Simulation summary

SrCuGe (space group P63/mmc), +1.6% biaxial strain in the (11-20) plane by r2SCAN -> a-axis lattice constant 4.203 Å, c 9.490 Å, density 5.193 g/cm3, mean distance to the closest neighbouring atom 2.724 Å, shortest Ge–neighbor distance in the first coordination shell 2.404 Å, longest Ge–neighbour distance in the first coordination sphere 2.421 Å
orthorhombic Ag2GeS3 (space group Cmc21, orthorhombic) by r2SCAN -> a-axis lattice constant 11.82 Å, cell parameter along the b axis 7.039 Å, c 6.450 Å, density 4.758 g/cm3, mean distance to the closest neighbouring atom 2.311 Å, average S nearest-neighbor distance 2.215 Å; vs observed: a = 11.788, b = 7.075, c = 6.343 Å (300 K, synchrotron powder XRD, on the paper's own axes), density = 4.82 g/cm³ (orthorhombic, experimental)
tetragonal ScInAl2N4 (space group P-4m2, tetragonal), (001)-plane biaxial strain: +0.8% by r2SCAN -> a-axis lattice constant 3.307 Å, c 9.264 Å, density 4.420 g/cm3, mean distance to the closest neighbouring atom 1.975 Å, shortest In–neighbor distance in the first coordination shell 2.146 Å, longest In–neighbour distance in the first coordination sphere 2.146 Å
rhombohedral Au2GeSb (space group R-3m, rhombohedral) by r2SCAN -> a-axis lattice constant 3.965 Å, c 18.61 Å, density 11.56 g/cm3, mean distance to the closest neighbouring atom 2.723 Å
CaScLi2Ga2 (space group P-3m1), +3% biaxial strain in the (0001) plane by r2SCAN -> a-axis lattice constant 4.667 Å, c 6.894 Å, density 3.043 g/cm3, mean distance to the closest neighbouring atom 2.858 Å, shortest Li–neighbor distance in the first coordination shell 2.697 Å, longest Li–neighbour distance in the first coordination sphere 3.356 Å
Ti2CoAl3 (space group P4/mmm) by r2SCAN -> a-axis lattice constant 2.811 Å, c 10.96 Å, density 4.519 g/cm3, mean distance to the closest neighbouring atom 2.628 Å, average distance between Al and its 4 nearest neighbours 2.567 Å
V4Ni (space group C2/m), -1.5% biaxial strain in the (001) plane by r2SCAN -> a-axis lattice constant 11.81 Å, cell parameter along the b axis 4.218 Å, c 2.508 Å, density 7.022 g/cm3, mean distance to the closest neighbouring atom 2.448 Å, shortest Ni–neighbor distance in the first coordination shell 2.508 Å
monoclinic AgPbBr3 (space group Pm, monoclinic), (001)-plane biaxial strain: +2.4% by r2SCAN -> a-axis lattice constant 6.166 Å, cell parameter along the b axis 4.555 Å, c 7.597 Å, density 4.896 g/cm3, mean distance to the closest neighbouring atom 2.794 Å, shortest Br–neighbor distance in the first coordination shell 2.661 Å
MgCu2SiS4 (space group Pmn21) by r2SCAN -> a-axis lattice constant 7.543 Å, cell parameter along the b axis 6.406 Å, c 6.170 Å, density 3.428 g/cm3, mean distance to the closest neighbouring atom 2.215 Å, shortest S–neighbor distance in the first coordination shell 2.142 Å; vs observed: a = 7.563, b = 6.448, c = 6.179 Å (single crystal, single-crystal X-ray diffraction, on the paper's own axes), density = 3.392 g/cm³ (orthorhombic, from X-ray cell)
tetragonal Y4FeRuNi2 (space group I4/mmm, tetragonal), (110)-plane biaxial strain: -2.25% by r2SCAN -> a-axis lattice constant 4.770 Å, c 13.01 Å, density 7.072 g/cm3, mean distance to the closest neighbouring atom 2.880 Å, shortest Fe–neighbor distance in the first coordination shell 2.880 Å, longest Fe–neighbour distance in the first coordination sphere 2.880 Å
orthorhombic Sc6AlN7 (space group Immm, orthorhombic), (001)-plane biaxial strain: +1.6% by HSE06 -> a-axis lattice constant 3.177 Å, cell parameter along the b axis 4.531 Å, c 21.75 Å, density 4.187 g/cm3, mean distance to the closest neighbouring atom 2.204 Å, shortest N–neighbor distance in the first coordination shell 2.139 Å
Sr2AsCl (space group R-3m) by HSE06 -> a-axis lattice constant 4.514 Å, c 21.47 Å, density 3.756 g/cm3, mean distance to the closest neighbouring atom 3.108 Å
cubic Ti6In2N (space group Fm-3m, cubic) by PBEsol -> a-axis lattice constant 8.269 Å, density 6.236 g/cm3, mean distance to the closest neighbouring atom 2.284 Å
tetragonal HfTaN (space group P4/nmm, tetragonal) by r2SCAN -> a-axis lattice constant 3.306 Å, c 7.734 Å, density 14.67 g/cm3, mean distance to the closest neighbouring atom 2.155 Å, average distance between Hf and its 5 nearest neighbours 2.308 Å
YSc2InN4 (space group P4/mmm), +1% biaxial strain in the (001) plane by r2SCAN -> a-axis lattice constant 4.705 Å, c 4.639 Å, density 5.653 g/cm3, mean distance to the closest neighbouring atom 2.319 Å, shortest In–neighbor distance in the first coordination shell 2.319 Å, longest In–neighbour distance in the first coordination sphere 2.353 Å
GaAl6As5Sb2 (space group R3m) by r2SCAN -> a-axis lattice constant 4.115 Å, c 70.64 Å, density 4.087 g/cm3, mean distance to the closest neighbouring atom 2.485 Å
trigonal Ga2AlPSb2 (space group P3m1, trigonal), uniaxial strain ε = +0.75% along [1-100] by r2SCAN -> a-axis lattice constant 4.213 Å, c 10.29 Å, density 4.651 g/cm3, mean distance to the closest neighbouring atom 2.511 Å, shortest P–neighbor distance in the first coordination shell 2.360 Å, longest P–neighbour distance in the first coordination sphere 2.530 Å
orthorhombic ordered Hg0.25Mg0.75Te (space group Amm2, orthorhombic) by r2SCAN -> a-axis lattice constant 4.607 Å, cell parameter along the b axis 9.182 Å, c 12.93 Å, density 4.758 g/cm3, mean distance to the closest neighbouring atom 2.803 Å, average distance between Te and its 4 nearest neighbours 2.811 Å
KNbO3 (space group P4mm), -3% uniaxial strain along [001] by HSE06 -> a-axis lattice constant 3.975 Å, c 4.020 Å, density 4.705 g/cm3, longest O–neighbour distance in the first coordination sphere 1.993 Å; vs observed: unstrained KNbO3 (Amm2): density = 4.64 g/cm³ (298 K); unstrained KNbO3 (tetragonal perovskite, P4mm): a = 4.002, c = 4.064 Å
orthorhombic Ge5Si (space group Imm2, orthorhombic) by r2SCAN -> a-axis lattice constant 3.981 Å, cell parameter along the b axis 11.94 Å, c 5.630 Å, density 4.854 g/cm3, mean distance to the closest neighbouring atom 2.420 Å
rhombohedral CsIF6 (cesium hexafluoroiodate(V)) (space group R-3, rhombohedral) by r2SCAN -> a-axis lattice constant 7.996 Å, c 8.205 Å, density 4.099 g/cm3, mean distance to the closest neighbouring atom 2.139 Å, shortest F–neighbor distance in the first coordination shell 1.998 Å, longest F–neighbour distance in the first coordination sphere 1.998 Å
monoclinic BaW2O6 (space group C2/m, monoclinic) by HSE06 -> a-axis lattice constant 5.091 Å, cell parameter along the b axis 8.858 Å, c 6.040 Å, density 7.355 g/cm3, mean distance to the closest neighbouring atom 1.980 Å, ∠(a, c) of the conventional cell 94.89 °
tetragonal VMo2 (space group I4/mmm, tetragonal) by r2SCAN -> a-axis lattice constant 3.095 Å, c 9.282 Å, density 9.068 g/cm3, mean distance to the closest neighbouring atom 2.674 Å
tetragonal LaFeSi3 (space group I4mm, tetragonal) by r2SCAN -> a-axis lattice constant 4.166 Å, c 9.766 Å, density 5.465 g/cm3, mean distance to the closest neighbouring atom 2.421 Å
Ca4La4IrRu (space group I4/mmm), -1% biaxial strain in the (001) plane by r2SCAN -> a-axis lattice constant 7.784 Å, c 11.93 Å, density 4.638 g/cm3, mean distance to the closest neighbouring atom 3.005 Å, shortest Ru–neighbor distance in the first coordination shell 2.714 Å, longest Ru–neighbour distance in the first coordination sphere 3.011 Å
Pb3S2Se (space group C2/c), -0.8% biaxial strain in the (001) plane by r2SCAN -> a-axis lattice constant 7.337 Å, cell parameter along the b axis 12.73 Å, c 7.449 Å, density 7.730 g/cm3, mean distance to the closest neighbouring atom 2.978 Å, shortest S–neighbor distance in the first coordination shell 2.950 Å
Hf2Ge (space group I4/mcm), +0.5% uniaxial strain along [110] by r2SCAN -> a-axis lattice constant 6.619 Å, c 5.272 Å, density 12.36 g/cm3, mean distance to the closest neighbouring atom 2.765 Å, shortest Hf–neighbor distance in the first coordination shell 2.825 Å, longest Hf–neighbour distance in the first coordination sphere 3.552 Å; vs observed: unstrained Hf2Ge (CuAl2 type, I4/mcm): a = 6.58, c = 5.37 Å
Zr2TaNbO8F2 (space group P2), +0.75% biaxial strain in the (001) plane by HSE06 -> a-axis lattice constant 6.245 Å, cell parameter along the b axis 4.153 Å, c 7.206 Å, density 5.529 g/cm3, mean distance to the closest neighbouring atom 1.941 Å, shortest Zr–neighbor distance in the first coordination shell 2.028 Å
rhombohedral InAlS3 (space group R32, rhombohedral) by r2SCAN -> a-axis lattice constant 6.339 Å, c 16.99 Å, density 4.011 g/cm3, mean distance to the closest neighbouring atom 2.458 Å
monoclinic Sc6AlGaSi4 (space group C2/m, monoclinic), (001)-plane biaxial strain: -0.8% by r2SCAN -> a-axis lattice constant 5.554 Å, cell parameter along the b axis 14.21 Å, c 5.609 Å, density 3.596 g/cm3, mean distance to the closest neighbouring atom 2.716 Å, shortest Al–neighbor distance in the first coordination shell 2.680 Å
YNi3Cu2 (space group P6/mmm), +1.5% biaxial strain in the (0001) plane by r2SCAN -> a-axis lattice constant 4.982 Å, c 3.884 Å, density 7.799 g/cm3, mean distance to the closest neighbouring atom 2.493 Å, shortest Ni–neighbor distance in the first coordination shell 2.417 Å, longest Ni–neighbour distance in the first coordination sphere 2.491 Å
B2 PdCu (space group Pm-3m, cubic) by r2SCAN -> a-axis lattice constant 2.980 Å, density 10.66 g/cm3, mean distance to the closest neighbouring atom 2.581 Å, shortest Cu–neighbor distance in the first coordination shell 2.581 Å, longest Cu–neighbour distance in the first coordination sphere 2.581 Å; vs observed: a = 3.004 Å (CsCl type)